Simulation summary

r²SCAN run on SrAg2BiF8 (space group P-1) finished: E_form = -2.44 eV/atom
LDA run on tetragonal PbMgPF (space group P4/nmm, #129) finished: E_form = -1.15 eV/atom
PBEsol run on monoclinic ordered Sn₀.₅Ge₀.₁₈₇₅Si₀.₃₁₂₅ (space group Pm, #6) finished: E_form = 0.12 eV/atom
TM run on Cr3Mo5 (space group Im-3m) finished: E_form = 0.09 eV/atom
SevenNet-l3i5 (machine-learned potential) run on tetragonal Co₂FeSi (space group P4₂/mmc, #131) finished: E_form = -0.31 eV/atom [measured: Co2FeSi (Fm-3m): formation enthalpy -154 kJ/mol, or -0.398 eV/atom (powder, 298 K, high-temperature direct synthesis calorimetry)]
PET-OMAD-S (machine-learned potential) run on trigonal Nb₃WTi₂C₆ (space group P3̄m1, #164) finished: E_form = -0.63 eV/atom
LDA run on monoclinic Au₅Sn (space group C2/m, #12) (remark: doubtful: it includes the strain energy of another functional's geometry) finished: E_form = -0.03 eV/atom [measured: Au5Sn (ζ′, hcp, R32): formation enthalpy -34.8 kJ/mol]
RPA@PBEsol run on ZrCo2Zn (space group Fm-3m) (remark: doubtful: it includes the strain energy of another functional's geometry) finished: E_form = -0.23 eV/atom
PBEsol run on tetragonal CoPt₇ (space group I4/mmm, #139) finished: E_form = -0.03 eV/atom
PBEsol run on orthorhombic HgZnSn₂Sb₄ (space group Ama2, #40) finished: E_form = 0.04 eV/atom
PET-OMat-S (machine-learned potential) run on Zr4WC4 (space group I4/m) finished: E_form = -0.72 eV/atom
BEEF-vdW run on beta-TiCu₃ finished: E_form = -0.07 eV/atom
r2SCAN+SOC run on orthorhombic SrYMg₄Pt₂ (space group Amm2, #38) (remark: doubtful: it includes the strain energy of another functional's geometry) finished: E_form = -0.66 eV/atom
LDA run on trigonal Sr₂CuH₆ (space group P3̄m1, #164) (remark: doubtful: it includes the strain energy of another functional's geometry) finished: E_form = -0.46 eV/atom
r²SCAN run on rhombohedral ordered HfS₁.₅Se₀.₅ (space group R3m, #160) (remark: doubtful: it includes the strain energy of another functional's geometry) finished: E_form = -1.52 eV/atom
LDA run on tetragonal YIr₂P₂ (space group P4/nmm, #129) finished: E_form = -1.09 eV/atom
PBEsol run on In3AlP2Sb2 (space group Cm) finished: E_form = -0.17 eV/atom
mBEEF run on orthorhombic MoV₂Ge (space group Ama2, #40) (remark: doubtful: it includes the strain energy of another functional's geometry) finished: E_form = -0.39 eV/atom
PET-MAD-S 1.6 (machine-learned potential) run on tetragonal Ti₃W₂Rh (space group I4/mmm, #139), 56% unlike-species pairs, I4/mmm ordering finished: E_form = -0.29 eV/atom
LDA run on orthorhombic Ru₃Ni (space group Imm2, #44) (remark: doubtful: it includes the strain energy of another functional's geometry) finished: E_form = 0.13 eV/atom
optPBE-vdW run on monoclinic CoIr₂Al₄ (space group C2/m, #12) (remark: doubtful: it includes the strain energy of another functional's geometry) finished: E_form = -0.43 eV/atom
PBEsol run on orthorhombic ZrNbMo₂Si₂ (space group Pmn2₁, #31) finished: E_form = -0.66 eV/atom
PET-OMat-S (machine-learned potential) run on rhombohedral Al₅N₃As₂ (space group R3m, #160) finished: E_form = -0.72 eV/atom
SevenNet-l3i5 (machine-learned potential) run on rhombohedral Co₂In₃Ni₂ (space group R3m, #160) finished: E_form = 0.34 eV/atom
PET-OMat-S (machine-learned potential) run on tetragonal K₂GeClBr₅ (space group I4mm, #107) finished: E_form = -1.26 eV/atom
r²SCAN run on tetragonal Pt₄Cu₃Sn (space group I4/mmm, #139) finished: E_form = -0.30 eV/atom
LDA run on Cd2SnSSe2 (space group P-3m1) finished: E_form = -0.49 eV/atom
r²SCAN run on Ge2Pb9C5 (space group R3m) finished: E_form = 0.98 eV/atom
PBEsol run on orthorhombic TiPt₃Au₂ (space group Cmmm, #65) finished: E_form = -0.48 eV/atom
MACE-MPA-0 (machine-learned potential) run on tetragonal TaRh₃ (space group I4/mmm, #139) finished: E_form = -0.54 eV/atom
vdW-DF2 run on tetragonal FePtNiCu (space group I4̄m2, #119) finished: E_form = -0.12 eV/atom
r²SCAN run on cubic AgPd₂Zn (space group Fm3̄m, #225), relaxed from I4/mmm finished: E_form = -0.33 eV/atom